| formula | symmetry | functional | remark | top optical phonon [cm⁻¹] | experimental value |
|---|---|---|---|---|---|
| Al2WTi2 | #12 | EAM (force field) | doubtful: it relaxed to a cell whose proportions differ from the given one's by over 8%; without LO-TO splitting | 283 | - |
| Sn4Cu2Ag | #12 | PET-OMat-S (machine-learned potential) | without LO-TO splitting | 144 | - |
| Ca2Ag5Al2 | P4/mmm | PET-OMAD-S (machine-learned potential) | without LO-TO splitting | 327 | - |
| NiCo3S6 | #148 | PET-OMat-S (machine-learned potential) | without LO-TO splitting | 366 | - |
| C28H18N2O2 | #14 | r2SCAN+D3(BJ) | without LO-TO splitting | 3551 | highest zone-centre phonon 3376 cm⁻¹ (powder, infrared absorption in KBr) |
| PdCo2Si2 | #127 | MACE-MPA-0 (machine-learned potential) | without LO-TO splitting | 353 | - |
| SnCdSTe | #11 | PET-OMAD-S (machine-learned potential) | without LO-TO splitting | 191 | - |
| Hf7Te | #225 | MACE-MPA-0 (machine-learned potential) | without LO-TO splitting | 69 | - |